Simulation summary

| formula | space group | functional | volume [Å³/atom] | experiment |
|---|---|---|---|---|
| alpha-dibismuth trimolybdenum dodecaoxide | - | PBEsol | 14 | volume 13.99 Å³/atom (diffraction) |
| zircon-type holmium orthovanadate | - | r2SCAN+rVV10 | 13 | volume 13.30 Å³/atom (diffraction) |
| Ho2Ba3P4S16 | Pbcn | LAK | 26 | volume 24.58 Å³/atom (293 K, diffraction) |
| hcp Cd | P63/mmc | rev-vdW-DF2 | 22 | volume 21.59 Å³/atom (diffraction) |
| ferrous sulfate (FeSO4) | Pnma | r2SCANh | 12 | volume 11.81 Å³/atom (293 K, diffraction) |
| α-divanadium carbide | - | optB88-vdW | 11 | volume 10.99 Å³/atom (diffraction) |
| wurtzite magnesium telluride | P6_3mc | LAK | 35 | volume 32.42 Å³/atom (diffraction) |
| C15 Pt2Er | - | HSE06 | 18 | volume 18.11 Å³/atom (diffraction) |